{"formula": "YTl", "sg": "R-3m, No. 166", "xc": "PET-OMAD-S (machine-learned potential)", "V/N [A^3/atom]": 26.0, "expt.": "YTl (Pm-3m): volume 26.39 Å³/atom (diffraction)"}
{"formula": "AlCu", "sg": "Pmmn, No. 59", "xc": "r2SCAN", "formation enthalpy [eV per atom]": -0.16, "expt.": "AlCu (C2/m): formation enthalpy -9.8 kcal/mol (298 K)"}
{"formula": "zinc-blende AlAs", "sg": "F-43m", "case": "-0.75% biaxial strain in the (110) plane", "xc": "r²SCAN+D3(BJ)", "strain energy [meV per atom]": 1.360, "mean in-plane stress σ∥ (positive = tensile) [GPa]": -1.259}
{"formula": "2H delafossite AlAuO2", "xc": "HSE06", "calculated bandgap energy [eV]": 1.82}
{"formula": "BeWO4", "sg": "F-43m, No. 216", "xc": "HSE03", "calculated bandgap energy [eV]": 5.78}
{"formula": "α-quartz SiO2", "sg": "P3121", "xc": "GW (G0W0@PBEsol)", "calculated lowest direct bandgap [eV]": 9.180, "expt.": "SiO2 (P42/mnm): optical gap 8.75 eV (single crystal, 290 K, optical absorption threshold)"}
{"formula": "AlB2-type YB2", "xc": "r2SCAN", "mass density [g/cm^3]": 5.037, "average nearest-neighbor distance ⟨dNN⟩ [Å]": 2.175, "unit-cell edge length a [Å]": 3.300, "lattice constant c [Å]": 3.863, "average nearest-neighbor distance at the 3-coordinate B site [Å]": 1.905, "expt.": "density 5.07 g/cm³ (AlB2 type, calculated from lattice constants, X-ray density), a = 3.304, c = 3.846 Å (AlB2 type)"}
{"formula": "rock-salt LiCl", "sg": "Fm-3m, No. 225", "xc": "PBE", "K0 [GPa]": 32, "expt.": "bulk modulus 35.4 GPa (4.2 K)"}
{"formula": "ScCuSn", "sg": "F-43m, No. 216", "xc": "PBEsol", "remark": "without LO-TO splitting", "highest Γ-point phonon frequency [cm^-1]": 231}
{"formula": "Al2S3", "sg": "Cc, No. 9", "case": "in the Ga2S3 lattice", "xc": "HSE06@PBE", "calculated lowest direct bandgap [eV]": 4.022, "expt.": "unstrained Al2S3 (P61): band gap 4.1 eV"}
{"formula": "Cu3Au-type ScPt3", "case": "uniaxial strain ∥ [001]: +4.5%", "xc": "PBE", "density of states within about 0.2 eV of the Fermi energy [states/eV per atom]": 0.687, "average band velocity magnitude at EF [10⁵ m/s]": 3.823}
{"formula": "Ti2Ga", "sg": "P63/mmc, No. 194", "case": "(0001) plane strained biaxially by -1.5%", "xc": "MACE-MPA-0 (machine-learned potential)", "V/N [A^3/atom]": 15.9, "expt.": "unstrained Ti2Ga (P63/mmc): volume 16.15 Å³/atom (diffraction)"}
{"formula": "GaAl2N3", "sg": "P3m1, No. 156", "case": "(0001) plane strained biaxially by -3%", "xc": "PBE", "strain energy [meV per atom]": 30.88, "mean in-plane stress σ∥ (positive = tensile) [GPa]": -15.36}
{"formula": "InVNAs", "sg": "R3m, No. 160", "xc": "PET-OMat-S (machine-learned potential)", "remark": "without LO-TO splitting", "highest Γ-point phonon frequency [cm^-1]": 550}
{"formula": "w-BN", "case": "(10-10) plane strained biaxially by -1.2%", "xc": "PET-OMat-S (machine-learned potential)", "strain energy [meV per atom]": 5.445, "mean in-plane stress σ∥ (positive = tensile) [GPa]": -12.56}
{"formula": "AgCuSn2", "sg": "Pmm2", "xc": "PBE", "density of states within about 0.2 eV of the Fermi energy [states/eV per atom]": 0.365}
{"formula": "SrGa2", "sg": "P6/mmm", "xc": "r2SCAN", "density of states within about 0.2 eV of the Fermi energy [states/eV per atom]": 0.393, "average band velocity magnitude at EF [10⁵ m/s]": 5.748, "Drude ħω_p (rms average over x, y and z) [eV]": 3.879, "ab-plane unscreened plasma frequency [eV]": 4.344, "intraband plasma energy for polarisation parallel to the c axis [eV]": 2.720, "orientation-averaged ρλ product [10⁻¹⁶ Ω m²]": 21.14}
{"formula": "A15 V3Ge", "sg": "Pm-3n, No. 223", "xc": "PBEsol", "formation enthalpy [eV per atom]": -0.39, "expt.": "formation enthalpy -141.2 kJ/mol (cubic, 298 K)"}
{"formula": "LaB6", "sg": "Pm-3m, No. 221", "case": "uniaxial strain ∥ [001]: +1%", "xc": "PBEsol", "mass density [g/cm^3]": 4.761, "average nearest-neighbor distance ⟨dNN⟩ [Å]": 1.852, "shortest bond length from La to its first coordination sphere [Å]": 3.036, "first-shell La bond distance (max.) [Å]": 3.048, "mean strain normal to the load axis [%]": -0.050, "expt.": "unstrained LaB6 (simple cubic, CsCl-type, Pm-3m): density 4.712 g/cm³"}
{"formula": "fluorite CaF2", "xc": "GLLB-SC", "electron band mass [m_0]": 0.62}
{"formula": "LiPd2Sn", "sg": "Fm-3m, No. 225", "xc": "r²SCAN+rVV10", "V/N [A^3/atom]": 15.4, "expt.": "volume 15.36 Å³/atom (diffraction)"}
{"formula": "PtAgCu2", "sg": "I-4m2, No. 119", "xc": "r2SCAN", "elastic stiffness constant C13 [GPa]": 148.1, "elastic stiffness constant C33 [GPa]": 207.9, "elastic stiffness constant C44 [GPa]": 54.69, "Drude ħω_p (rms average over x, y and z) [eV]": 6.775, "ab-plane unscreened plasma frequency [eV]": 6.794, "intraband plasma energy for polarisation parallel to the c axis [eV]": 6.738}
{"formula": "ordered TaAs0.5P0.5", "sg": "P-6m2, No. 187", "xc": "PBE", "density of states within about 0.2 eV of the Fermi energy [states/eV per atom]": 0.154, "average band velocity magnitude at EF [10⁵ m/s]": 3.783}
{"formula": "rhombohedral KO3Nb", "sg": "R3m, No. 160", "xc": "PET-OMAD-S (machine-learned potential)", "K0 [GPa]": 123, "expt.": "KO3Nb (Amm2): bulk modulus 142 GPa (high-pressure X-ray diffraction)"}
{"formula": "antifluorite Li2Se", "case": "uniaxial strain ∥ [111]: +2%", "xc": "HSE06@PBE", "calculated lowest direct bandgap [eV]": 4.297}
{"formula": "ordered Ge0.5Si0.5C", "sg": "R3m, No. 160", "case": "(11-20) plane strained biaxially by -3.6%", "xc": "AM05", "remark": "doubtful: the gap is so narrow that the bands may be crossed or inverted", "calculated bandgap energy [eV]": 0.04}
{"formula": "InAl2P2Sb", "sg": "I-4m2", "xc": "PBEsol", "unit-cell edge length a [Å]": 4.122, "lattice constant c [Å]": 17.52, "mass density [g/cm^3]": 3.934, "average nearest-neighbor distance ⟨dNN⟩ [Å]": 2.472}
{"formula": "Pt2CuAl", "sg": "P3m1, No. 156", "xc": "PBEsol", "orientation-averaged ρλ product [10⁻¹⁶ Ω m²]": 11.87, "product of resistivity and electron mean free path in the ab plane [10⁻¹⁶ Ω m²]": 9.066, "ρ0λ along c [10⁻¹⁶ Ω m²]": 31.04, "ν (Hill average)": 0.333, "polycrystalline P-wave velocity [km/s]": 4.649, "aggregate shear-wave velocity VS [km/s]": 2.328}
{"formula": "zinc-blende ZnSe", "xc": "PBEsol", "V/N [A^3/atom]": 22.4, "expt.": "volume 22.76 Å³/atom (diffraction)"}
{"formula": "MAX-phase Ti2CGe", "case": "(0001) plane strained biaxially by +3%", "xc": "MACE-MPA-0 (machine-learned potential)", "V/N [A^3/atom]": 13.8}
{"formula": "rock-salt ZrN", "sg": "Fm-3m", "case": "-3% biaxial strain in the (001) plane, other dimensions held", "xc": "r2SCAN", "resistivity ρ at 300 K [μΩ-cm]": 11.5, "expt.": "unstrained ZrN (fcc, Fm-3m): resistivity 21 μΩ cm"}
{"formula": "gamma-TiAl", "xc": "PBEsol", "product of resistivity and electron mean free path in the ab plane [10⁻¹⁶ Ω m²]": 8.034, "ρ0λ along c [10⁻¹⁶ Ω m²]": 10.34}